Simulation summary

We ran r²SCAN on a Sn-on-Ga substitution (SnGa) in indium gallium aluminum antimonide InGaAl2Sb4 (Amm2, no. 38) (substitution level 1/4) and found that its unit-cell parameter a is 4.462 Å, its cell parameter along the b axis is 8.912 Å, its lattice parameter c is 12.60 Å, its average bond length at the dopant site (4 nearest neighbors) is 2.900 Å and its per-atom volume change ΔV/V0 is 1.918 %.
When AlAsGaSb (P3m1, no. 156) is calculated with LDA, the calculated band-gap energy is 0.00 eV.
When AsBiCu4P2S4 (Pm, no. 6) is calculated with GGA-PBEsol, the volume is 19.1 Å³/atom.
We ran GGA-PBEsol on the (100) surface plane of vanadium cobalt silicide VCoSi (Pnma, no. 62) (slab thickness = 8.8 Å) and found that its mean NN distance is 2.306 Å, its geometric slab thickness excluding atomic radii is 8.618 Å and its separation of the closest pair of atoms is 2.209 Å.
As measured, bulk SiO2 (P42/mnm) has an optical gap of 8.75 eV (single crystal, 290 K, optical absorption threshold). When rutile-type silica(100) surface (slab thickness = 10.6 Å) is calculated with MS2, the calculated lowest direct band-gap energy E_dir is 5.053 eV.
We ran PBE+D3(BJ) on a sheet of ZrSnS2Se2 (Pm) (2 layers) (remark: doubtful) and found that its work function Φ is 5.86 eV.
We ran r²SCAN on CNSc2 (P4/mmm, no. 123) and found that its density of states within about 0.2 eV of the Fermi energy is 0.426 states/eV per atom and its average band velocity magnitude at EF is 5.389 10⁵ m/s.
We ran RPBE+D3 on an atomically thin sheet of SSe3Sn2 (P21/m, no. 11) (2L) and found that its ionization energy is 5.75 eV.
When Pb2ZrTiO6 (PZT 50/50) (I4mm, no. 107) is calculated with GGA-PBEsol, the formation enthalpy is -2.49 eV per atom.
We ran GGA-PBEsol on the (100) surface of HfZrTi2N4 (I4/mmm) (4.4 Å film) and found that its E_surf is 1.57 J m-2.
As measured, Co (Fm-3m) has a mean surface energy of 2.282 J/m² (high temperature, near melting point). We ran MEAM (force field) on fcc cobalt(111) surface (slab thickness = 4.0 Å) and found that its E_surf is 2.06 J m-2.
We ran PET-OMat-S (machine-learned potential) on a neutral Sb-on-As antisite (site 1 of 3) in Ga5As3Sb2 (Cm) (30-atom cell, from the pure elements) and found that its E_form is 0.41 eV.